Computed values

| compound | symmetry | case | functional | remark | result | lab value |
|---|---|---|---|---|---|---|
| HfTiW4 | F-43m | (111) surface | DFT (r2SCAN) | - | surface formation energy 3.31 J/m² | - |
| Zn₂SiO₄-II | - | - | hybrid DFT (HSE06) | - | E_form -2.15 eV atom⁻¹ | Zn2SiO4 (R-3): formation enthalpy = -1643 kJ/mol (298 K, Kubaschewski's thermochemical tables) |
| AgIn₂PSe₂ | I-4m2 | - | Boltzmann equation in r²SCAN+rVV10 | - | fraction of the phonon thermal conductivity carried by interband tunneling at 300 K (r2SCAN BTE) 8.41 %; κ_L,max/κ_L,min at 300 K (r2SCAN, BTE) 2.71; lattice contribution to the thermal conductivity along the least conducting axis at 300 K, calculated by solving the BTE with the r²SCAN functional 0.57 W m⁻¹ K⁻¹; average phonon broadening relative to mode frequency at 300 K from the BTE with the r2SCAN functional 4.87 %; average lattice thermal conductivity at 300 K (r2SCAN+rVV10) 1.2 W m⁻¹ K⁻¹ | - |
| Li2Cd5O5 | C2/m | (001) surface | DFT (r2SCAN) | - | surface formation energy 0.51 J/m² | - |
| Sr₄In₃Ge | Amm2 | - | r²SCAN, from the Fermi surface | - | average plasma frequency 0.50 eV | - |
| BiIn₂GaS₆ | P2₁/m | - | phonons at Γ and the response to a field (r²SCAN+rVV10) | - | static permittivity entered in the AMSET transport calculation 18.7; effective POP energy 28 meV | - |
| Ni₅BeB₂ | I4/mcm | - | DFT (r2SCAN) | - | magnetic moment per atom 0.00 μB per atom | - |
| LiCaNi2Ge2 | Pmn21 | - | DFT (r2SCAN) | - | ρ 5.36 g/cm³; decomposition energy ΔE_d (compound minus competing phases) 56 meV/atom; cohesive energy E_c 3.93 eV atom⁻¹; density of states at the Fermi level 0.33 per eV per atom | - |
| CaMgBi | Pnma | - | r²SCAN+rVV10 | - | computed VBM–CBM gap 0.00 eV | - |
| icosahedral boron arsenide (B₆As) | - | - | Boltzmann equation in r²SCAN | - | fraction of the phonon thermal conductivity carried by interband tunneling at 300 K (r2SCAN BTE) 0.14 %; κ_L,max/κ_L,min at 300 K (r2SCAN, BTE) 1.21; lattice contribution to the thermal conductivity along the least conducting axis at 300 K, calculated by solving the BTE with the r²SCAN functional 121.77 W m⁻¹ K⁻¹; average phonon broadening relative to mode frequency at 300 K from the BTE with the r2SCAN functional 0.18 %; mean phonon thermal conductivity at 300 K calculated with the r2SCAN functional 139.2 W m⁻¹ K⁻¹ | thermal conductivity = 1.2 W/(cm K), or 120 W/(m K) (rhombohedral) |
| stannite-type CuZn₂GaSe₄ | - | (001) surface | r²SCAN+rVV10 | - | surface formation energy 0.71 J/m² | - |
| WC-type HfS | - | - | r²SCAN+rVV10 | - | E_form -1.74 eV atom⁻¹ | - |
| FeSe2 | Pa-3 | temperature: 300 | Boltzmann equation in PET-MAD, on a structure that the potential relaxed and DFT didn't | - | mean phonon thermal conductivity κ_ph at 300 K from the Peierls-Boltzmann equation with a learned interatomic potential 23.32 W m⁻¹ K⁻¹; lattice thermal conductivity (LTC) along the highest-LTC direction, MLFF-based BTE, 300 K 23.32 W m⁻¹ K⁻¹; smallest eigenvalue of κ_lat (ML potential, phonon BTE, T = 300 K) 23.32 W m⁻¹ K⁻¹; κ_L,max/κ_L,min at 300 K (MLIP, BTE) 1.00; average lattice thermal conductivity without isotope scattering at 300 K from the Boltzmann transport equation with a machine-learned interatomic potential 28.27 W m⁻¹ K⁻¹; mode-averaged relative phonon linewidth ⟨Γ/ω⟩ (MLFF + BTE, 300 K) 0.20 % | FeSe2 (Pnnm): thermal conductivity = 7.96 W/(m K) (polycrystal, 99.7% dense, 300 K, less the electrons' part, laser flash) |
| BaPbO3 | Imma | - | DFT (r2SCAN) | - | bulk modulus K 117 GPa | - |
| AlTi₂V₂N₃ | P6₃/mmc | wavelength: 633, thickness: 10 | PBEsol, for the best-conducting or the mean polarisation | above a zero of ε1 at 0.46 eV that is too damped to count | ħω_p of the lowest plasmon (most conductive polarisation or polarisation average) 15.50 eV | - |
| TaB | Cmcm | - | G0W0@r²SCAN | - | G0W0 electron lifetime at 2 eV 14.3 fs; electron IMFP at 2 eV (G0W0) 11.1 nm; electron IMFP at 5 eV (G0W0) 1.7 nm; G0W0 quasiparticle lifetime of holes 2 eV below the Fermi level 16.7 fs; hole λ_inel (2 eV, G₀W₀) 6.8 nm | - |